DFT results

Within PBE0, magnesium zinc oxide (Mg2ZnO3) (No. 139) is found to have a calculated smallest direct gap of 5.903 eV.

α-lead(II) oxide (No. 129) (-1.5% [001] uniaxial strain) was studied in LDA, where its calculated smallest direct gap equals 2.150 eV. In the lab, unstrained PbO (P4/nmm) shows a smallest direct gap of 2.84 eV (300 K, optical absorption).

Within PBEsol, RuB (ruthenium monoboride) (No. 187) is found to have a resistivity times mean free path, ρλ (in the basal plane) of 8.082 10⁻¹⁶ Ω m² and a resistivity times mean free path, ρλ (along c) of 24.85 10⁻¹⁶ Ω m².

intermetallic ZrOsSn (No. 189) was studied in PBEsol, where its bulk modulus equals 165 GPa.

Within WC, rubidium vanadium chloride (RbVCl3) (No. 194) (remark: not the ground state) is found to have a net moment of 0.45 μB/atom.

zirconium rhodium phosphide (ZrRhP) (No. 216) was studied in PBEsol, where its energy of formation equals -1.09 eV/atom.

Cs4OI2 (No. 139) was studied in r2SCAN, where its lowest optical phonon at the zone centre (negative if imaginary) equals 29.83 cm⁻¹.

scandium gallium nitride (Sc2GaN3) (No. 139) (at 6 GPa) was studied in HSE06, where its calculated smallest direct gap equals 1.526 eV.